DFT results

ZnMoO4 [P2/c], Au substituting for Mo, 1 in 4
functional: r²SCAN+D3(BJ)
net μ$_{spin}$ per cell: 1 Bohr magnetons
largest on-site spin moment: 0.333 Bohr magnetons

hexagonal Zr$_{5}$Pb$_{3}$S (zirconium lead sulfide) [P6$_{3}$/mcm], point defect B$_{S}$, 1 in 4
functional: r2SCAN
length of lattice vector a: 8.640 Å
unit-cell edge length c: 6.046 Å
⟨d$_{NN}$⟩ (dopant site, 6-fold coordination): 2.443 Å
change in average atomic volume: -0.465 %

tetragonal Al$_{2}$Pt$_{2}$CoCrTi$_{2}$ [P$\bar{4}$m2], point defect Cu$_{Pt}$ (site 1 of 2), 1 in 8
functional: PBEsol
DOS near E$_{F}$ (about ±0.4 eV): 0.668 states/eV per atom
electron spin polarization in an energy window around E$_{F}$: 12.93 %
net μ$_{spin}$ per cell: 2.794 Bohr magnetons
largest on-site spin moment: 1.126 Bohr magnetons

In4GaAs5 [I-4], (100) surface, 9.5 Å film
functional: HISS
ionization potential: 5.09 eV

trigonal NbTa$_{2}$SiC$_{4}$ [P3m1]
functional: PBEsol
lowest Γ-point phonon frequency excluding acoustic modes (imaginary reported as negative): 69.34 cm-1

tetragonal CuPdSrAsSb [P4/nmm], (100) face, 4.5 Å film
functional: vdW-DF3-opt1
calculated band gap E$_{g}$: 0.00 eV

galena (PbS) [Fm-3m], Er substituting for Pb, 1 in 16
functional: PBEsol
net μ$_{spin}$ per cell: 2.031 Bohr magnetons
largest on-site spin moment: 2.422 Bohr magnetons

monoclinic Ga$_{2}$TeS [C2/m], two-dimensional (2D) nanosheet, 2 layers
functional: HSE06+D3
remark: doubtful: the result may have an error that comes from the set-up or the analysis
electron effective mass m*: 0.21 m0

cubic TiMn$_{2}$Sb (titanium manganese antimonide) [Fm$\bar{3}$m]
functional: BEEF-vdW
total magnetic moment per atom: 0.24 μB per atom

orthorhombic MgSiN$_{2}$ [Pna2$_{1}$], point defect Cl$_{N}$ (site 2 of 2), 1 in 16
functional: r2SCAN
calculated largest energy gap near the Fermi level: 2.695 eV
calculated energy of the lowest unoccupied state relative to the highest occupied state: 1.499 eV
experiment: undoped MgSiN2 (wurtzite-type superstructure, orthorhombic, Pna21): band gap = 5.6 eV (powder, X-ray absorption and emission spectroscopy)

ZrTiCoPd [P4mm]
functional: PET-OMat-S (machine-learned potential)
C$_{44}$: 38.28 GPa
polycrystalline Poisson's ratio ν (Hill average): 0.404
longitudinal wave speed c$_{L}$ in a polycrystal: 4.818 km/s
polycrystalline transverse sound velocity: 1.935 km/s
Debye temperature from elastic wave velocities: 259.9 K

orthorhombic InCrO$_{3}$ (indium chromium oxide) [Pnma], (001) face, 10.3 Å film
functional: r²SCAN+rVV10
remark: not the ground state
surface energy γ: 1.96 J/m2